Crystal	Space group	System	measured	Functional	Remark	Result
Ru4HfSi3	Im-3m	-	-	PET-OMAD-S (machine-learned potential)	-	transverse speed of sound in a polycrystal 3.427 km/s; elastic Debye temperature 480.0 K
ordered Sn0.25Ge0.75O2	P2/m	-	-	r²SCAN+rVV10	-	computed smallest direct gap 2.151 eV
MgSc2O	R-3m	-	-	MACE-MPA-0 (machine-learned potential)	-	formation energy -1.55 eV/atom
La2AlIn3Te6	Cm	-	-	DFT (PBEsol)	doubtful: the cell and its end members may not have kept one structure	energy of mixing from LaInTe2 and AlInTe2 in the R3m structure 46.64 meV/atom
TiWAl	P63/mmc	-	-	DFT (PBEsol)	-	lowest optical phonon at the zone centre (negative if imaginary) 27.25 cm⁻¹
PdAuCu	I4mm	-	-	DFT (PBEsol)	-	volume 14.3 Å³/atom
BaHgSe2	Amm2	+2% uniaxial strain along [100], other dimensions held	unstrained BaHgSe2 (Pmc21): band gap = 1.56 eV (optical diffuse reflectance spectroscopy)	hybrid DFT (HSE06)	-	computed smallest direct gap 2.006 eV
Zn3Si	Pmm2	-	-	hybrid DFT (HSE06)	-	computed band gap 0.00 eV
ordered Mg0.5Hg0.5S	R3m	-	-	PET-OMAD-S+D3(BJ) (machine-learned potential)	-	bulk modulus 61 GPa
Mg2Pb3S5	R-3m	+2% axial strain along [1-100] at fixed cross-section	-	DFT (r2SCAN)	without LO-TO splitting	highest zone-center phonon frequency 318 cm-1
α-titanium	P63/mmc	ε_biax = -2.4% in the (10-10) plane	-	AM05	without LO-TO splitting	highest zone-center phonon frequency 228 cm-1
chalcopyrite beryllium silicon nitride	-	at 7.5 GPa	-	DSH	-	computed band gap 5.73 eV